Relaxed structures from a DFT study of Ca on Cd's site in CdTe (F-43m)

They can include metastable forms and reference structures, such as a clean host or a free molecule. Learned potentials proposed many of the starting structures, and made any amorphous part.

A periodic cell (CaCd26Te27), relaxed in r2SCAN+rVV10:
54
Lattice="9.7754 0 -9.7754 0 9.7754 -9.7754 9.7754 9.7754 0" pbc="T T T"
Te 11.469 11.484 -17.856
Te 14.66 14.653 -17.909
Te 17.807 17.816 -17.805
Cd 13.052 9.796 -16.27
Cd 9.781 6.5 -16.248
Te 11.409 8.149 -14.659
Te 8.143 11.403 -14.66
Te 14.666 11.416 -14.662
Te 11.416 14.645 -14.675
Te 17.911 14.652 -14.658
Te 14.661 17.908 -14.663
Cd 16.275 9.782 -13.055
Cd 9.787 16.264 -13.066
Cd 6.52 6.523 -13.031
Cd 9.774 9.783 -13.031
Cd 13.03 13.034 -13.029
Te 17.846 11.493 -11.482
Te 11.527 17.817 -11.515
Te 11.404 4.894 -11.407
Te 8.142 8.144 -11.406
Te 14.662 8.145 -11.406
Te 4.891 11.41 -11.397
Te 11.401 11.4 -11.401
Te 8.15 14.665 -11.404
Te 14.661 14.656 -11.417
Cd 6.493 3.292 -9.774
Cd 13.048 3.295 -9.776
Cd 3.3 6.5 -9.758
Cd 9.774 6.527 -9.775
Cd 16.258 6.495 -9.78
Cd 6.517 9.783 -9.773
Cd 13.032 9.781 -9.773
Cd 9.777 13.045 -9.771
Ca 9.766 19.485 -9.785
Te 8.139 4.891 -8.15
Te 4.891 8.149 -8.135
Te 11.404 8.14 -8.146
Te 8.151 11.398 -8.147
Te 14.658 11.405 -8.149
Te 11.402 14.667 -8.143
Cd 6.48 0.022 -6.483
Cd 3.257 3.268 -6.518
Cd 9.761 3.287 -6.503
Cd 6.52 6.524 -6.511
Cd 13.033 6.524 -6.518
Cd 9.777 9.779 -6.513
Cd 6.524 13.035 -6.52
Te 4.888 4.881 -4.887
Te 8.151 8.138 -4.883
Te 11.406 11.401 -4.891
Cd 3.3 0.026 -3.287
Cd 0.012 3.29 -3.279
Cd 6.521 3.267 -3.253
Cd 3.263 6.524 -3.259

A periodic cell (CaCd26Te27, charge +2), relaxed in r2SCAN+rVV10:
54
Lattice="9.7754 0 -9.7754 0 9.7754 -9.7754 9.7754 9.7754 0" pbc="T T T"
Cd 16.209 16.05 -19.209
Te 10.704 11.254 -18.622
Te 14.466 14.41 -17.865
Te 17.88 17.851 -17.837
Cd 13.044 16.283 -16.28
Cd 6.513 9.761 -16.226
Te 11.461 14.413 -14.856
Te 8.13 11.477 -14.685
Te 14.588 11.473 -14.74
Te 14.671 17.87 -14.654
Te 11.318 8.158 -14.62
Te 17.936 14.6 -14.566
Cd 10.119 16.053 -13.113
Cd 6.546 6.542 -13.006
Cd 13.134 6.687 -12.999
Cd 3.323 9.761 -13.037
Cd 9.736 9.912 -13.021
Cd 9.949 3.402 -12.936
Cd 13.018 13.055 -12.933
Te 11.467 5.142 -11.372
Te 8.121 8.242 -11.431
Te 11.413 11.407 -11.352
Te 4.867 11.479 -11.424
Te 14.762 14.598 -11.39
Te 8.19 14.767 -11.361
Te 11.487 17.855 -11.439
Te 14.825 8.189 -11.215
Te 18.502 11.57 -10.817
Cd 12.79 3.186 -9.877
Cd 9.788 6.749 -9.761
Cd 6.532 9.916 -9.815
Cd 13.065 16.219 -9.797
Cd 13.084 9.915 -9.665
Cd 9.823 13.097 -9.732
Cd 6.613 3.407 -9.596
Te 4.931 8.16 -8.234
Te 8.182 5.14 -8.079
Te 11.472 8.226 -8.079
Te 8.202 11.408 -8.139
Te 14.754 11.48 -8.069
Te 11.459 14.666 -8.094
Cd 9.681 3.183 -6.758
Cd 9.886 9.914 -6.465
Cd 6.62 13.055 -6.535
Cd 9.756 16.22 -6.489
Cd 3.331 3.325 -6.443
Cd 6.553 6.689 -6.418
Cd 3.459 9.438 -6.316
Te 4.931 5.016 -4.846
Te 11.481 11.48 -4.796
Te 8.336 8.189 -4.725
Cd 6.136 9.504 -3.64
Cd 6.538 3.353 -3.242
Ca 8.479 8.401 -1.294

A periodic cell (CaCd63Te64), relaxed in r2SCAN+rVV10:
128
Lattice="-13.0339 0 13.0339 0 13.0339 13.0339 -13.0339 13.0339 0" pbc="T T T"
Cd -3.29 3.293 0.001
Cd -6.513 6.516 0.013
Cd -9.731 9.741 0.008
Cd -3.301 0.012 3.297
Cd -6.521 3.263 3.256
Cd -0.01 3.292 3.286
Cd -9.778 6.522 3.26
Cd -3.263 6.52 3.262
Cd -13.033 9.743 3.305
Cd -6.517 9.781 3.264
Te -4.889 4.885 4.889
Te -8.145 8.146 4.89
Te -11.402 11.411 4.888
Te -14.667 14.667 4.89
Cd -6.516 0.017 6.517
Cd -9.773 3.261 6.513
Cd -3.259 3.262 6.523
Cd -13.021 6.516 6.521
Cd -6.515 6.517 6.518
Cd -0.011 6.512 6.511
Cd -16.294 9.779 6.524
Cd -9.773 9.781 6.516
Cd -3.256 9.777 6.521
Cd -13.037 13.036 6.517
Cd -6.518 13.027 6.516
Cd -9.779 16.293 6.521
Te -8.143 4.886 8.147
Te -4.884 8.144 8.147
Te -11.398 8.152 8.147
Te -11.408 14.661 8.148
Te -14.663 11.407 8.15
Te -8.146 11.403 8.15
Te -17.919 14.668 8.154
Te -14.662 17.92 8.153
Cd -9.731 0.014 9.738
Cd -13.025 3.294 9.742
Cd -16.293 6.521 9.774
Cd -9.77 6.522 9.772
Cd -19.545 9.778 9.777
Cd -13.034 9.776 9.776
Cd -6.512 9.778 9.773
Cd -16.292 13.035 9.78
Cd -9.778 13.033 9.775
Cd -19.545 16.299 9.78
Cd -13.032 16.293 9.781
Cd -6.521 16.291 9.776
Cd -9.773 19.545 9.777
Cd -16.286 19.555 9.778
Te -11.403 4.895 11.402
Te -14.667 8.149 11.404
Te -8.144 8.152 11.399
Te -17.923 11.408 11.412
Te -11.406 11.403 11.405
Te -4.884 11.407 11.401
Te -21.178 14.671 11.407
Te -14.661 14.662 11.408
Te -8.15 14.661 11.404
Te -17.912 17.924 11.405
Te -11.405 17.924 11.411
Te -14.658 21.187 11.404
Cd -9.749 3.296 13.032
Cd -13.038 6.519 13.031
Cd -6.522 6.514 13.022
Cd -3.299 9.738 13.032
Cd -16.293 9.777 13.036
Cd -9.777 9.775 13.032
Cd -19.552 13.039 13.039
Cd -13.033 13.033 13.035
Cd -6.517 13.034 13.032
Cd -16.288 16.294 13.037
Cd -9.776 16.291 13.035
Cd -13.032 19.558 13.037
Ca -13.043 26.028 13.023
Te -14.668 4.893 14.663
Te -11.408 8.145 14.66
Te -17.922 8.152 14.671
Te -21.182 11.41 14.671
Te -14.662 11.403 14.665
Te -8.148 11.403 14.659
Te -17.916 14.664 14.665
Te -11.405 14.66 14.664
Te -4.891 14.668 14.661
Te -24.363 14.758 14.741
Te -21.166 17.937 14.672
Te -14.658 17.924 14.664
Te -8.153 17.924 14.666
Te -17.946 21.156 14.672
Te -11.405 21.187 14.668
Te -14.775 24.333 14.775
Cd -9.778 6.522 16.291
Cd -13.034 9.775 16.292
Cd -6.522 9.776 16.292
Cd -22.786 13.05 16.318
Cd -16.289 13.035 16.294
Cd -9.777 13.031 16.291
Cd -19.546 16.295 16.292
Cd -13.033 16.291 16.293
Cd -16.291 19.548 16.293
Te -14.668 8.148 17.92
Te -17.915 11.404 17.923
Te -11.405 11.402 17.922
Te -21.164 14.675 17.937
Te -14.658 14.66 17.925
Te -8.149 14.666 17.915
Te -24.433 17.934 17.932
Te -17.92 17.92 17.924
Te -11.401 17.919 17.918
Te -21.178 21.175 17.921
Te -14.674 21.158 17.948
Te -17.943 24.431 17.942
Cd -9.77 9.777 19.546
Cd -16.29 16.292 19.548
Cd -13.031 13.031 19.554
Cd -19.551 19.549 19.551
Te -14.658 11.401 21.186
Te -17.938 14.671 21.163
Te -11.401 14.666 21.177
Te -21.18 17.918 21.179
Te -14.67 17.938 21.165
Te -24.424 21.153 21.152
Te -17.924 21.177 21.18
Te -21.158 24.432 21.161
Cd -16.318 13.039 22.779
Cd -26.057 22.769 22.767
Te -14.749 14.761 24.347
Te -24.322 24.333 24.329
Te -17.938 17.938 24.43
Te -21.157 21.159 24.431

A periodic cell (CaCd26Te27), relaxed in r2SCAN+rVV10:
54
Lattice="9.7754 0 -9.7754 0 9.7754 -9.7754 9.7754 9.7754 0" pbc="T T T"
Cd 12.849 12.848 -19.494
Cd 16.164 16.206 -19.282
Te 11.085 11.097 -18.243
Te 14.529 14.502 -17.891
Te 17.886 17.898 -17.82
Cd 12.849 9.855 -16.477
Cd 9.834 12.849 -16.477
Cd 16.323 13.048 -16.271
Cd 13.057 16.296 -16.271
Cd 9.792 6.531 -16.221
Cd 6.531 9.81 -16.202
Te 14.539 11.422 -14.791
Te 11.434 14.507 -14.797
Te 11.44 8.18 -14.632
Te 8.179 11.451 -14.614
Te 17.935 14.647 -14.628
Te 14.688 17.895 -14.637
Cd 10.049 16.212 -13.158
Cd 16.234 10.101 -13.09
Cd 9.833 3.308 -12.996
Cd 6.561 6.531 -12.99
Cd 13.108 6.605 -12.982
Cd 3.349 9.81 -13.017
Cd 9.802 9.808 -13.004
Cd 13.057 13.049 -13.008
Cd 6.582 13.128 -12.97
Te 11.47 4.927 -11.371
Te 8.179 8.161 -11.372
Te 11.433 11.424 -11.359
Te 4.94 11.451 -11.37
Te 14.695 14.649 -11.392
Te 11.505 17.905 -11.431
Te 14.808 8.214 -11.341
Te 17.982 11.463 -11.341
Te 8.213 14.815 -11.339
Cd 3.331 6.533 -9.756
Cd 6.552 3.311 -9.719
Cd 9.806 6.529 -9.746
Cd 6.549 9.807 -9.747
Cd 13.089 9.822 -9.717
Cd 9.825 13.1 -9.729
Te 8.181 4.927 -8.081
Te 4.92 8.181 -8.108
Te 11.437 8.164 -8.115
Te 8.196 11.423 -8.119
Te 14.707 11.44 -8.085
Te 11.451 14.712 -8.101
Cd 3.306 3.32 -6.469
Cd 9.835 9.822 -6.462
Cd 6.572 6.606 -6.441
Te 4.939 4.946 -4.838
Te 11.467 11.438 -4.843
Te 8.211 8.215 -4.741
Ca 8.526 8.473 -1.246

A periodic cell (CaCd26Te27), relaxed in HSE06:
54
Lattice="9.7754 0 -9.7754 0 9.7754 -9.7754 9.7754 9.7754 0" pbc="T T T"
Te 11.469 11.484 -17.856
Te 14.66 14.653 -17.909
Te 17.807 17.816 -17.805
Cd 13.052 9.796 -16.27
Cd 9.781 6.5 -16.248
Te 11.409 8.149 -14.659
Te 8.143 11.403 -14.66
Te 14.666 11.416 -14.662
Te 11.416 14.645 -14.675
Te 17.911 14.652 -14.658
Te 14.661 17.908 -14.663
Cd 16.275 9.782 -13.055
Cd 9.787 16.264 -13.066
Cd 6.52 6.523 -13.031
Cd 9.774 9.783 -13.031
Cd 13.03 13.034 -13.029
Te 17.846 11.493 -11.482
Te 11.527 17.817 -11.515
Te 11.404 4.894 -11.407
Te 8.142 8.144 -11.406
Te 14.662 8.145 -11.406
Te 4.891 11.41 -11.397
Te 11.401 11.4 -11.401
Te 8.15 14.665 -11.404
Te 14.661 14.656 -11.417
Cd 6.493 3.292 -9.774
Cd 13.048 3.295 -9.776
Cd 3.3 6.5 -9.758
Cd 9.774 6.527 -9.775
Cd 16.258 6.495 -9.78
Cd 6.517 9.783 -9.773
Cd 13.032 9.781 -9.773
Cd 9.777 13.045 -9.771
Ca 9.766 19.485 -9.785
Te 8.139 4.891 -8.15
Te 4.891 8.149 -8.135
Te 11.404 8.14 -8.146
Te 8.151 11.398 -8.147
Te 14.658 11.405 -8.149
Te 11.402 14.667 -8.143
Cd 6.48 0.022 -6.483
Cd 3.257 3.268 -6.518
Cd 9.761 3.287 -6.503
Cd 6.52 6.524 -6.511
Cd 13.033 6.524 -6.518
Cd 9.777 9.779 -6.513
Cd 6.524 13.035 -6.52
Te 4.888 4.881 -4.887
Te 8.151 8.138 -4.883
Te 11.406 11.401 -4.891
Cd 3.3 0.026 -3.287
Cd 0.012 3.29 -3.279
Cd 6.521 3.267 -3.253
Cd 3.263 6.524 -3.259

A periodic cell (CaCd26Te27, charge +2), relaxed in HSE06:
54
Lattice="9.7754 0 -9.7754 0 9.7754 -9.7754 9.7754 9.7754 0" pbc="T T T"
Cd 16.206 16.049 -19.212
Te 10.701 11.303 -18.633
Te 14.476 14.418 -17.865
Te 17.871 17.837 -17.839
Cd 13.046 16.285 -16.28
Cd 6.515 9.756 -16.229
Te 14.575 11.465 -14.754
Te 11.461 14.421 -14.848
Te 8.128 11.473 -14.682
Te 14.672 17.87 -14.653
Te 11.328 8.153 -14.614
Te 17.937 14.6 -14.57
Cd 10.115 16.051 -13.116
Cd 6.546 6.539 -13.007
Cd 13.133 6.676 -12.989
Cd 3.321 9.757 -13.035
Cd 9.739 9.905 -13.021
Cd 9.955 3.403 -12.947
Cd 13.021 13.05 -12.937
Te 11.486 17.841 -11.451
Te 11.462 5.132 -11.369
Te 8.122 8.238 -11.428
Te 11.414 11.412 -11.354
Te 4.87 11.474 -11.424
Te 14.757 14.599 -11.39
Te 8.192 14.769 -11.358
Te 14.829 8.197 -11.224
Te 18.52 11.589 -10.799
Cd 12.809 3.193 -9.887
Cd 9.791 6.746 -9.759
Cd 6.53 9.908 -9.812
Cd 13.066 16.221 -9.792
Cd 13.084 9.916 -9.669
Cd 9.821 13.096 -9.732
Cd 6.601 3.407 -9.59
Te 4.937 8.155 -8.225
Te 8.185 5.131 -8.085
Te 11.473 8.229 -8.078
Te 8.2 11.412 -8.138
Te 14.749 11.476 -8.065
Te 11.458 14.668 -8.094
Cd 9.67 3.19 -6.743
Cd 9.882 9.915 -6.466
Cd 6.616 13.05 -6.533
Cd 9.761 16.22 -6.486
Cd 3.333 3.329 -6.441
Cd 6.561 6.678 -6.419
Cd 3.449 9.432 -6.326
Te 4.934 5.02 -4.843
Te 11.484 11.477 -4.8
Te 8.326 8.197 -4.721
Cd 6.119 9.503 -3.656
Cd 6.538 3.359 -3.24
Ca 8.488 8.41 -1.285

A periodic cell (CaCd26Te27, charge +2), relaxed in DD-RSH-CAM:
54
Lattice="9.7754 0 -9.7754 0 9.7754 -9.7754 9.7754 9.7754 0" pbc="T T T"
Cd 16.201 16.044 -19.201
Te 10.696 11.266 -18.638
Te 14.466 14.407 -17.862
Te 17.881 17.846 -17.848
Cd 13.045 16.283 -16.281
Cd 6.518 9.754 -16.23
Te 11.464 14.41 -14.858
Te 14.565 11.471 -14.764
Te 8.127 11.478 -14.681
Te 14.671 17.869 -14.653
Te 11.328 8.156 -14.614
Te 17.937 14.598 -14.568
Cd 10.127 16.046 -13.121
Cd 6.545 6.538 -13.007
Cd 13.137 6.682 -12.983
Cd 3.319 9.755 -13.031
Cd 9.739 9.906 -13.024
Cd 9.953 3.398 -12.941
Cd 13.021 13.049 -12.936
Te 11.463 5.132 -11.365
Te 8.121 8.24 -11.43
Te 11.413 11.411 -11.352
Te 4.871 11.48 -11.426
Te 14.759 14.597 -11.39
Te 8.193 14.785 -11.357
Te 11.477 17.85 -11.441
Te 14.844 8.201 -11.218
Te 18.521 11.567 -10.798
Cd 12.8 3.181 -9.884
Cd 9.791 6.749 -9.759
Cd 6.528 9.909 -9.813
Cd 13.066 16.222 -9.793
Cd 13.088 9.913 -9.67
Cd 9.818 13.099 -9.735
Cd 6.607 3.402 -9.592
Te 4.937 8.158 -8.225
Te 8.189 5.132 -8.084
Te 11.475 8.231 -8.077
Te 8.201 11.412 -8.139
Te 14.751 11.477 -8.064
Te 11.459 14.669 -8.094
Cd 9.673 3.177 -6.752
Cd 9.88 9.912 -6.462
Cd 6.617 13.05 -6.533
Cd 9.76 16.222 -6.486
Cd 3.334 3.329 -6.44
Cd 6.568 6.685 -6.415
Cd 3.424 9.453 -6.351
Te 4.934 5.026 -4.843
Te 11.485 11.478 -4.798
Te 8.333 8.202 -4.705
Cd 6.12 9.52 -3.656
Cd 6.541 3.366 -3.237
Ca 8.483 8.406 -1.29

A periodic cell (CaCd26Te27), relaxed in DD-RSH-CAM:
54
Lattice="9.7754 0 -9.7754 0 9.7754 -9.7754 9.7754 9.7754 0" pbc="T T T"
Te 11.469 11.484 -17.856
Te 14.66 14.653 -17.909
Te 17.807 17.816 -17.805
Cd 13.052 9.796 -16.27
Cd 9.781 6.5 -16.248
Te 11.409 8.149 -14.659
Te 8.143 11.403 -14.66
Te 14.666 11.416 -14.662
Te 11.416 14.645 -14.675
Te 17.911 14.652 -14.658
Te 14.661 17.908 -14.663
Cd 16.275 9.782 -13.055
Cd 9.787 16.264 -13.066
Cd 6.52 6.523 -13.031
Cd 9.774 9.783 -13.031
Cd 13.03 13.034 -13.029
Te 17.846 11.493 -11.482
Te 11.527 17.817 -11.515
Te 11.404 4.894 -11.407
Te 8.142 8.144 -11.406
Te 14.662 8.145 -11.406
Te 4.891 11.41 -11.397
Te 11.401 11.4 -11.401
Te 8.15 14.665 -11.404
Te 14.661 14.656 -11.417
Cd 6.493 3.292 -9.774
Cd 13.048 3.295 -9.776
Cd 3.3 6.5 -9.758
Cd 9.774 6.527 -9.775
Cd 16.258 6.495 -9.78
Cd 6.517 9.783 -9.773
Cd 13.032 9.781 -9.773
Cd 9.777 13.045 -9.771
Ca 9.766 19.485 -9.785
Te 8.139 4.891 -8.15
Te 4.891 8.149 -8.135
Te 11.404 8.14 -8.146
Te 8.151 11.398 -8.147
Te 14.658 11.405 -8.149
Te 11.402 14.667 -8.143
Cd 6.48 0.022 -6.483
Cd 3.257 3.268 -6.518
Cd 9.761 3.287 -6.503
Cd 6.52 6.524 -6.511
Cd 13.033 6.524 -6.518
Cd 9.777 9.779 -6.513
Cd 6.524 13.035 -6.52
Te 4.888 4.881 -4.887
Te 8.151 8.138 -4.883
Te 11.406 11.401 -4.891
Cd 3.3 0.026 -3.287
Cd 0.012 3.29 -3.279
Cd 6.521 3.267 -3.253
Cd 3.263 6.524 -3.259
